- rhombohedral CsGeBr3 (R3m), +1% biaxial strain in the (0001) plane: WC theoretical smallest valence-to-conduction band gap at the same k-point 1.521 eV
- cubic ZrBaO3, -0.5% uniaxial strain parallel to [111]: HSE06@PBE theoretical bandgap energy 4.9 eV; vs experiment: unstrained ZrBaO3 (Pm-3m): band gap = 5.1 eV (powder, UV-vis diffuse reflectance)
- Zn2SSe (R-3m): PBE+SOC electronic DOS in a window of about ±0.2 eV centered on the Fermi energy 0.191 states/eV per atom, Fermi-surface average of vF 4.001 10⁵ m/s
- hexagonal NiTe, -3% uniaxial strain parallel to [0001]: DFT (PBEsol) volume 17 Å3/atom; vs experiment: unstrained NiTe (P63/mmc): volume = 18.15 Å³/atom (diffraction)